DFT results

Crystal	Symmetry	Case	Theory	Remark	Result	experiment
Cu3Sn	#194	-	r2SCAN	-	calculated band gap 0.0 eV	Cu3Sn (phase not stated): band gap = 0 eV (a metal, no gap)
copper tantalum selenide (Cu3TaSe4)	#215	-	HSE06	-	calculated band gap 2.5 eV	band gap = 2.36 eV (powder, optical measurement)
Al2GaP3	#119	-	PET-OMat-S (machine-learned potential)	-	V/N 21 Å³ per atom	-
NiAs-type PtSb	-	-	PBEsol	without LO-TO splitting	maximum zone-center phonon frequency (no LO-TO splitting) 188 cm-1	-
antifluorite potassium selenide	-	-	PBEsol	-	VRH shear modulus G 8.80 GPa; Hill Young's modulus E_H 22.71 GPa; elastic tensor component C11 31.38 GPa; elastic tensor component C12 11.39 GPa; elastic tensor component C44 8.08 GPa	-
Al2As2InSb	#119	-	PET-OMat-S+D3(BJ) (machine-learned potential)	-	lowest zone-center optical phonon frequency (negative if imaginary) 58.14 cm-1	-
mercuric telluride (HgTe)	#216	-	PBEsol	-	V/N 35 Å³ per atom	volume = 33.50 Å³/atom (diffraction)
fluorite-type mercury(II) fluoride	-	-	PBEsol	without LO-TO splitting	maximum zone-center phonon frequency (no LO-TO splitting) 239 cm-1	-
ordered Sc0.5Ga0.5N	#156	under 15 GPa	PBEsol	-	cell length a 3.323 Å; unit-cell edge length c 4.898 Å; density ρ 5.060 g/cm^3; ⟨d_NN⟩ 1.940 Å; shortest Ga–neighbor distance in the first coordination shell 1.910 Å; largest Ga–ligand distance in the first coordination shell 1.961 Å	-
AlB2N3	#119	+0.8% (001) biaxial strain	revPBE	-	E_strained − E_unstrained 1.612 meV atom⁻¹; ⟨σ_∥⟩ (tension positive) 4.551 GPa	-
wurtzite silicon carbide	-	+1% (0001) biaxial strain	PBEsol on HSE06 bands + spin-orbit coupling	-	electron mobility averaged over all directions at room temperature 1470 cm²/(V s); mean mobility of electrons parallel to the strained plane at room temperature 1213 cm²/(V s); electron mobility perpendicular to the strained plane at room temperature 1985 cm²/(V s); direction-averaged hole drift mobility at room temperature 138.8 cm²/(V s); average μ_h in the strain plane at room temperature 114.8 cm²/(V s); 300 K hole mobility in the direction normal to the strained plane 186.8 cm²/(V s)	unstrained SiC (4-layer polytype, P63mc): electron mobility = 900 cm²/(V s) (300 K, handbook's upper value for pure samples); unstrained SiC (4H): hole mobility = 120 cm²/(V s) (300 K, bulk)
CNbSiW	#25	lattice parameters set to WMoCSi values	r2SCAN	-	density of states N(E) averaged over approximately E_F ± 0.2 eV 0.536 states/eV per atom; mean Fermi velocity ⟨v_F⟩ 3.655 10⁵ m/s; directionally averaged bare plasma frequency 4.585 eV; ρ_0λ averaged over transport directions 10.99 10⁻¹⁶ Ω m²	-
CuRu	#187	-	LDA	-	density of states N(E) averaged over approximately E_F ± 0.2 eV 1.184 states/eV per atom; mean Fermi velocity ⟨v_F⟩ 3.850 10⁵ m/s	-
L10 CdPd	-	-	r2SCAN	-	density of states N(E) averaged over approximately E_F ± 0.2 eV 0.242 states/eV per atom; mean Fermi velocity ⟨v_F⟩ 11.38 10⁵ m/s; VRH shear modulus G 41.78 GPa; Hill Young's modulus E_H 113.2 GPa; elastic tensor component C11 175.6 GPa; elastic tensor component C12 89.75 GPa	-
ordered Cd0.5Zn0.5S	#115	+2.4% (001) biaxial strain	RPBE	-	lowest zone-center optical phonon frequency (negative if imaginary) 71.39 cm-1	-
beta-LiAl	Fd-3m	+2% biaxial strain in the (001) plane	PET-OMat-S (machine-learned potential)	-	E_strained − E_unstrained 2.462 meV atom⁻¹; ⟨σ_∥⟩ (tension positive) 1.261 GPa	-